DFT results

We ran GGA-PBE on La2Au4AgAl intermetallic (R-3m, #166) and found that its calculated bandgap is 0.00 eV.
When tungsten molybdenum nitride (WMoN2) (Pmm2, #25) is calculated with r²SCAN, the lowest q = 0 optical phonon frequency ν_opt (minus sign if imaginary) is 102.7 cm⁻¹.
When hexagonal Mg2Ni (P6222) (+0.5% biaxial strain in the (11-20) plane) is calculated with MACE-MPA-0 (machine-learned potential), the mean atomic volume is 17.4 A^3/atom. In the lab, unstrained Mg2Ni (P6222) shows a volume of 17.17 Å³/atom (diffraction).
When alpha-Fe (b.c.c. input cell) is calculated with r²SCAN, the magnetization M is 2.63 μ_B/atom. As measured, it has a saturation moment per atom of 2.2 μB (bcc, 0 K).
When monoclinic NbAlO4 (C2/m, #12) ((001) plane strained biaxially by -4.5%, remaining dimensions unchanged) is calculated with HSEsol, the calculated Eg^dir is 5.381 eV.
When Pd2GeSi (P21, #4) is calculated with GGA-PBEsol, the avg. NN distance at the Pd site (13 neighbors) is 2.846 angstrom.
When NbZrCN (P4/mmm, #123) (uniaxial strain ∥ [001]: -1.5%) is calculated with WC, the density of states N(E) averaged over approximately EF ± 0.2 eV is 0.358 states/eV per atom, the Fermi velocity averaged over the Fermi surface is 7.878 10⁵ m/s, the energy relative to the unstrained structure is 5.823 meV atom⁻¹ and the σ (uniaxial, tension positive) is -10.69 GPa.
When Si2GeSn (Pmm2, #25) (uniaxial strain ∥ [001]: +3%) is calculated with GFN1-xTB (tight binding), the energy relative to the unstrained structure is 3.884 meV atom⁻¹ and the σ (uniaxial, tension positive) is 1.790 GPa.